Calculated properties

We ran DFT (r2SCAN) on lead(II) metasilicate in Pm-3m (under biaxial strain of -4.5% in the (001) plane, other dimensions fixed) and found that its mean distance to the nearest neighbour is 1.935 Å, its shortest distance from Si to its first shell of neighbours is 1.772 Å and its longest distance from Si to its first shell of neighbours is 1.855 Å. When TaTiGe2Si2 in C2 is calculated with DFT (r2SCAN), the density of states within about 0.2 eV of the Fermi level is 0.285 states/eV per atom, the Drude plasma energy (mean over directions) is 4.381 eV and the resistivity times mean free path, ρλ (mean over directions) is 19.22 10⁻¹⁶ Ω m². When CuGa3Bi2Se2 in P-4m2 is calculated with hybrid DFT (HSE06), the volume is 26.9 Å³ per atom. We ran r²SCAN+rVV10 on NbPt2SSe5 in P3m1 and found that its density is 7.768 g/cm³, its mean distance to the nearest neighbour is 2.519 Å, its lattice constant a is 3.617 Å, its lattice constant c is 17.17 Å and its mean distance from the Nb site to its 6 nearest neighbours is 2.626 Å. We ran PET-OMAD-S (machine-learned potential) on rock-salt ZrC in Fm-3m and found that its volume is 12.7 Å³ per atom. When it is measured, the volume is 12.98 Å³/atom (298 K, diffraction). We ran DFT (PBEsol) on CoNi2MgC in P4/mmm and found that its calculated band gap is 0.00 eV. When ZnPbGeO4 in Pmc21 is calculated with DFT (r2SCAN), the lowest optical phonon at the zone centre (negative if imaginary) is 52.59 cm⁻¹. We ran DFT (r2SCAN) on MgRh2Si in Fm-3m and found that its lattice constant a is 5.952 Å, its density is 8.135 g/cm³ and its mean distance to the nearest neighbour is 2.577 Å.